In3BN4 (space group Pm) / SevenNet-0 (machine-learned potential) / E_form: 0.1 eV per atom
ZrAl2BaO6 (space group P4/mmm) / DFT (r2SCAN) / orientationally averaged effective hole mass (harmonic average): 0.859 mₑ
CdI2-type hafnium diselenide, +2% (0001) biaxial strain / PBE+rVV10L / lowest q = 0 optical phonon frequency ν_opt (minus sign if imaginary): 91.06 1/cm
cadmium telluride, -4.5% uniaxial deformation along [111], cell otherwise fixed / Stillinger-Weber (force field) / lowest q = 0 optical phonon frequency ν_opt (minus sign if imaginary): 174.7 1/cm
TiZrBa2O6 (space group Pmm2), in the unit cell of Pb2ZrTiO6 / hybrid DFT (HSE06) / computed minimum vertical band gap: 4.696 eV
PbAs2CSe5 (space group P3m1) / rev-vdW-DF2 / volume per atom: 22 Å³ per atom
indium disilicate (space group C2/m) / PET-OMAD-S (machine-learned potential) (remark: without LO-TO splitting) / highest Γ-point phonon frequency: 1126 1/cm; vs measured: highest zone-centre phonon = 1175 cm⁻¹ (infrared spectroscopy)
AgW3Ta (space group Cm), 5 GPa / SCAN / density of states N(E) averaged over approximately E_F ± 0.2 eV: 0.599 states/eV per atom
fluorite-type barium chloride / DFT (PBEsol) / volume per atom: 31 Å³ per atom; vs measured: volume = 32.95 Å³/atom (diffraction)
Ni3TaGeSi3 (space group Pm) / DFT (PBEsol) / density of states N(E) averaged over approximately E_F ± 0.2 eV: 0.416 states/eV per atom
HfSnSi2O8 (space group I-4m2), +3% shear strain between [100] and [001] / HSE06@PBE / computed minimum vertical band gap: 4.400 eV
MoTaN2 (space group P-6m2) / r2SCAN+rVV10 / density of states N(E) averaged over approximately E_F ± 0.2 eV: 0.392 states/eV per atom
SnHf2SiO8 (space group Cmm2), -1.5% (010) biaxial strain / DFT (PBE) / average electron effective mass: 0.48 mₑ
NbSiC2 (space group R3m), +3.6% shear strain between [11-20] and [1-100] / SevenNet-l3i5 (machine-learned potential) / energy relative to the unstrained structure: 4.551 meV/atom / shear stress: 3.267 GPa
NiClI, ultrathin sheet, under an in-plane biaxial strain of -1% / vdW-DF2 (remark: doubtful) / VBM depth below vacuum: 6.5 eV
Al10Fe2Sc (space group Cmcm) / DFT (PBE) / length of lattice vector a: 8.889 Å / b-axis lattice constant: 10.05 Å / unit cell dimension c: 8.884 Å
RuMo (space group P-6m2), 7.5 GPa / DFT (r2SCAN) / lowest q = 0 optical phonon frequency ν_opt (minus sign if imaginary): 132.5 1/cm
CdSr (space group R-3m) / DFT (PBEsol) / volume per atom: 37 Å³ per atom; vs measured: CdSr (Pm-3m): volume = 32.07 Å³/atom (diffraction)
Co6MgSi6 (space group P6/mmm), in the unit cell of MgCo6Ge6 / DFT (r2SCAN) / density of states N(E) averaged over approximately E_F ± 0.4 eV: 0.452 states/eV per atom
ZnSn5O6 (space group P4mm) / r2SCAN+D3(BJ) / volume per atom: 17 Å³ per atom
Co7Nb4Ge6 (space group Im-3m), in the unit cell of Zr4Co7Ge6 / DFT (PBEsol) / mean NN distance: 2.505 Å / ⟨d_NN⟩ (Nb site, 12-fold coordination): 2.776 Å
GaS, sheet, +0.5% uniaxial strain in its plane, at right angles to a shortest lattice vector / DFT (r2SCAN) / VBM depth below vacuum: 6.5 eV
GePbCSn (space group R3m) / rev-vdW-DF2 / volume per atom: 24 Å³ per atom
Pt2SnS2Te3Se, ultrathin sheet, ε = +2.4% along the shortest lattice translation, zero transverse strain / DFT (PBEsol) (remark: doubtful) / EA: 4.2 eV